DFT results

PrP3O9 (space group C2221) by r²SCAN → electron effective mass along [001] 0.60 m0, electron effective mass along the a axis 0.71 m0, effective mass of electrons along the crystallographic b axis 0.78 m0
tetragonal Ti2SiSb3 (space group P-4m2) by r²SCAN → imaginary part of the interband dielectric function at 3 eV 23, imaginary part of the interband dielectric function at 5 eV 14
rhombohedral HfW2Fe9 (space group R-3m) by r²SCAN → local magnetic moment on Hf -0.38 μB, local magnetic moment on W -0.13 μB
orthorhombic MgGaSb (space group Pnma) by HSE → computed electronic band gap 0.00 eV
beta-cuprous aluminum tetrachloride by r2SCAN+rVV10 → atomic volume 23.5 Å3/atom [experiment: volume = 25.06 Å³/atom (293 K, diffraction)]
orthorhombic Mg3Zr5 (space group Pmm2) by r²SCAN → real part of the dielectric function at 633 nm -6.8, dielectric loss factor ε″ at 633 nm wavelength 24
rhombohedral Ta3Nb4Ni6 (space group R-3m) by r²SCAN → density of states at the Fermi energy 1.03 per eV per atom
Sr2Ca7 (space group P-62m) by r²SCAN → free-carrier plasma frequency 2.59 eV, v_F,rms 3.19 ×10⁵ m/s, figure of merit ρ_0λ 25.7 ×10⁻¹⁶ Ω m², ħω_p,min 2.56 eV, plasma frequency along the direction where it is highest 2.65 eV, ρλ product along the best axis 25.1 ×10⁻¹⁶ Ω m²